Simulation summary

Task: estimate the GGA-PBEsol result for La4Mg3Ga (space group R-3m) (P = 2 GPa) (remark: without LO-TO splitting).
Answer: highest Γ-point phonon frequency 221 cm⁻¹

Task: estimate the AM05 result for Sr2LaBiO6 (space group R-3).
Answer: volume 16 A^3/atom

Task: estimate the SevenNet-0 (machine-learned potential) result for Pt5PdGe2Si (space group Amm2).
Answer: formation energy -0.5 eV atom⁻¹

Task: estimate the r²SCAN result for CuPN2 (space group I-42d) (+0.75% uniaxial strain along [110]).
Answer: unit cell dimension a 4.476 Å, lattice parameter c 7.644 Å, D_calc 5.315 g/cc, average nearest-neighbor distance 1.757 Å, shortest P nearest-neighbour distance 1.643 Å and longest P–neighbour distance in the first coordination sphere 1.645 Å
Experimentally, unstrained CuPN2 (I-42d) has a = 4.503, c = 7.616 Å (powder X-ray diffraction).

Q: What does r²SCAN give for Gd3TiO (space group P-4m2) (remark: doubtful)?
A: The elastic constant C44 is 51.53 GPa, the highest Γ-point phonon frequency of the simulation cell is 360.4 cm⁻¹, the Voigt-Reuss-Hill Poisson ratio ν_VRH is 0.260, the aggregate compressional wave velocity V_P is 4.012 km/s, the transverse elastic wave velocity in the polycrystal is 2.286 km/s and the Debye temperature from elastic constants is 266.8 K.

Task: estimate the HSE result for chalcopyrite zinc germanium diarsenide (-3% [100] uniaxial strain, lateral dimensions fixed).
Answer: average nearest-neighbor distance 2.425 Å, shortest Zn nearest-neighbour distance 2.439 Å and longest Zn–neighbour distance in the first coordination sphere 2.440 Å

Q: What does TASK give for Mg2SiGeO6 (space group C2/m)?
A: The conduction-band effective mass is 0.45 m₀.

Task: estimate the r²SCAN result for MgCdSn2P4 (space group I-4) (remark: without LO-TO splitting).
Answer: highest Γ-point phonon frequency 363 cm⁻¹

Task: estimate the PET-OMat-S (machine-learned potential) result for β-elemental tin (-3% strain applied along the [110] axis).
Answer: ΔE vs. the undeformed cell 3.861 meV per atom and uniaxial stress (+ tensile, − compressive) -1.491 GPa

Task: estimate the r2SCAN+D3(BJ) result for Bi3AsSe3Te3 (space group R3m).
Answer: volume 30 A^3/atom

Q: What does r²SCAN give for Cu4TiS4 (space group I-42m)?
A: The volume is 17 A^3/atom.

Q: What does GGA-PBEsol give for InGaAl2N4 (space group Amm2) ((001)-plane biaxial strain: -1%)?
A: The ΔE vs. the undeformed cell is 1.854 meV per atom and the mean in-plane stress (negative in compression) is -2.336 GPa.

Task: estimate the LAK result for TiPtAl2 (space group P4/mmm) (on the lattice of TiNiAl2).
Answer: density of states within about 0.2 eV of the Fermi energy 0.301 states/eV per atom and Fermi-surface average of v_F 4.774 10⁵ m/s

Q: What does HSE give for Mg3Ni4Pd2Sb3 (space group Imm2)?
A: The volume is 15 A^3/atom.

Task: estimate the DFT-LDA result for Mn3Ag3O4 (space group R-3m) (remark: not the ground state).
Answer: density of states within about 0.2 eV of the Fermi energy 0.445 states/eV per atom, spin polarization near the Fermi level -61.78 % and largest atomic spin magnetic moment 4.006 μB

Q: What does GGA-PBEsol give for Sc3MgO (space group Pm-3m)?
A: The bulk modulus is 91 GPa.

Q: What does GGA-PBEsol give for MoIrGeSi (space group P4mm) (remark: without LO-TO splitting)?
A: The highest Γ-point phonon frequency is 323 cm⁻¹.

Q: What does r²SCAN give for Na2SnGeCl6 (space group R3) (-1% strain applied along the [1-100] axis)?
A: The volume is 30 A^3/atom.

Task: estimate the LAK result for WTiMo2Te8 (space group Pmm2) (remark: doubtful: the cell's symmetry or starting geometry may have kept it from a lower structure).
Answer: density of states within about 0.4 eV of the Fermi energy 0.433 states/eV per atom

Task: estimate the r²SCAN result for BaCu2Sn2 (space group C2/m).
Answer: D_calc 6.845 g/cc, average nearest-neighbor distance 2.746 Å, unit cell dimension a 11.90 Å, unit-cell edge length b 4.372 Å, lattice parameter c 4.894 Å and lattice angle β of the conventional cell 107.1 deg

Q: What does PET-MAD-S 1.6 (machine-learned potential) give for ZnPt5 (space group C2/m)?
A: The formation energy is -0.2 eV atom⁻¹.

Task: estimate the r²SCAN result for B1 rubidium iodide.
Answer: Voigt-Reuss-Hill Poisson ratio ν_VRH 0.286, aggregate compressional wave velocity V_P 2.300 km/s, transverse elastic wave velocity in the polycrystal 1.260 km/s and Debye temperature from elastic constants 113.0 K
In experiments on it, the Poisson's ratio is 0.31 (polycrystal, 298 K), the longitudinal speed of sound is 2.231 km/s (NaCl structure, polycrystal, derived from elastic constants and density, VRH average), the transverse speed of sound is 1.198 km/s (298 K) and the Debye temperature is 103 K (0 K).

Q: What does r²SCAN give for Ta5VCN5 (space group P3m1)?
A: The unit cell dimension a is 2.930 Å, the lattice parameter c is 17.02 Å, the D_calc is 13.62 g/cc and the average nearest-neighbor distance is 2.191 Å.

Q: What does PET-OMat-S (machine-learned potential) give for ScIn2AlN4 (space group C2/m)?
A: The bulk modulus is 176 GPa.